Within GGA-PBE, Ag5SnPbO6 (space group P312) (-0.75% uniaxial strain along [11-20]) is found to have a DOS within ~0.4 eV of E$_{F}$ of 0.125 states/eV per atom, an E$_{strain}$ of 0.186 meV atom⁻¹ and a uniaxial tensile stress (negative in compression) of -0.567 GPa.
WMoO6 (space group Cmcm) (-4.5% biaxial strain in the (001) plane) was studied in GGA-PBEsol, where its out-of-plane strain ε$_{⊥}$ for the (001) orientation equals 1.592 %.
Within LDA, WZ AlAs is found to have a B$_{0}$ of 76 GPa. As measured, AlAs (zincblende, F-43m) has a bulk modulus of 77 GPa.
Within LDA, rocksalt InN (space group Fm$\bar{3}$m) is found to have an arithmetic mean of the Voigt and Reuss shear moduli of 109.6 GPa, a Young's modulus (Voigt–Reuss–Hill average) of 275.4 GPa, an elastic constant C$_{11}$ of 305.5 GPa, an elastic constant C$_{12}$ of 130.3 GPa, an elastic constant C$_{44}$ of 127.3 GPa and a ν$_{VRH}$ of 0.257.
Within LDA, ZrW$_{4}$C$_{5}$ (space group P$\bar{6}$m2) is found to have a DOS within ~0.2 eV of E$_{F}$ of 0.350 states/eV per atom.
LaRh$_{3}$ (space group R$\bar{3}$m) (-1% uniaxial strain along [11-20]) was studied in PET-OMat-S (machine-learned potential), where its E$_{strain}$ equals 0.724 meV atom⁻¹ and its uniaxial tensile stress (negative in compression) equals -1.290 GPa.
Within RPBE, GeSc$_{2}$Te$_{4}$ (space group Cccm) (remark: doubtful) is found to have an average electron effective mass of 0.46 m_e.
Pt$_{2}$InP (space group Pmn2$_{1}$) (+2% uniaxial strain along [001], other dimensions held) was studied in GGA-PBEsol, where its DOS within ~0.2 eV of E$_{F}$ equals 0.311 states/eV per atom, its E$_{strain}$ equals 5.130 meV atom⁻¹ and its uniaxial tensile stress (negative in compression) equals 4.798 GPa.
cubic CdS (space group F$\bar{4}$3m) was studied in SevenNet-l3i5 (machine-learned potential) (remark: without LO-TO splitting), where its ω$_{max}$(Γ) equals 215 1/cm. Measurements on CdS (F-43m) find a highest zone-centre phonon of 246 cm⁻¹ (film, 4.1 nm, 100 K, in situ resonant Raman).
Zr$_{2}$Nb$_{3}$C$_{2}$N$_{3}$ (space group I4mm) (+3% biaxial strain in the (100) plane) was studied in PET-MAD-S 1.6 (machine-learned potential), where its E$_{strain}$ equals 26.78 meV atom⁻¹ and its average in-plane normal stress (+ tensile, − compressive) equals 12.16 GPa.
MgCuAl$_{2}$ (space group Cmcm) (+2.25% shear strain between [100] and [010]) was studied in LDA, where its DOS within ~0.2 eV of E$_{F}$ equals 0.275 states/eV per atom.
Within WC, WO$_{3}$ (space group Pm$\bar{3}$m) (+1.6% biaxial strain in the (110) plane, other dimensions held) (remark: without LO-TO splitting) is found to have an ω$_{max}$(Γ) of 568 1/cm.
Within PET-OMat-S+D3(BJ) (machine-learned potential), Hg$_{4}$Se$_{3}$S (space group P$\bar{4}$3m) is found to have an atomic volume of 28.6 Å³ per atom.
Within r²SCAN+rVV10, Ta$_{2}$Nb$_{3}$N$_{5}$ (space group C2/m) is found to have a DOS within ~0.2 eV of E$_{F}$ of 0.380 states/eV per atom.
GeGa$_{2}$Te$_{4}$ (space group R$\bar{3}$m) was studied in LDA, where its min. optical phonon freq. at Γ (imag. as negative) equals -38.74 1/cm.
PbSiAs2 (space group P3m1) was studied in PBE+D3(BJ), where its E$_{f}$ equals 0.14 eV atom⁻¹.